Sc5InN6 (C2/m), +1.6% biaxial strain in the (001) plane by DFT-PBE -> energy relative to the unstrained cell 6.569 meV/atom, mean in-plane stress, positive in tension 5.536 GPa
alpha-quartz SiO2 (P3221), -1% biaxial strain in the (0001) plane by revPBE -> lowest optical phonon at the zone centre (negative if imaginary) 117.4 cm⁻¹
SnSi₂Ge₃ (C222), (001) biaxial strain, ε = +2% by GFN1-xTB (tight binding) -> energy relative to the unstrained cell 5.783 meV/atom, mean in-plane stress, positive in tension 1.859 GPa
Ge₃Si₇ (R3m) by DFT-PBEsol (remark: doubtful: the gap is so narrow that the bands may be inverted) -> mean electron mass 0.28 m_e
ZnS₂O₅ (Pbcn) by DFT-PBEsol -> calculated smallest direct gap 3.340 eV
cubic NaWO₃ by PBE+U -> volume 11.9 Å³/atom; vs experimental value: volume 11.50 Å³/atom (diffraction)
RbCuAlN₂ (P4̄m2) by MACE-MPA-0 (machine-learned potential) -> elastic constant C11 98.51 GPa, elastic constant C12 29.90 GPa, elastic constant C13 23.43 GPa, elastic constant C33 80.76 GPa, elastic constant C44 -11.91 GPa
Ga₃AlP₃As (Cm), -1.5% [010] uniaxial strain by GFN1-xTB (tight binding) -> volume 22.3 Å³/atom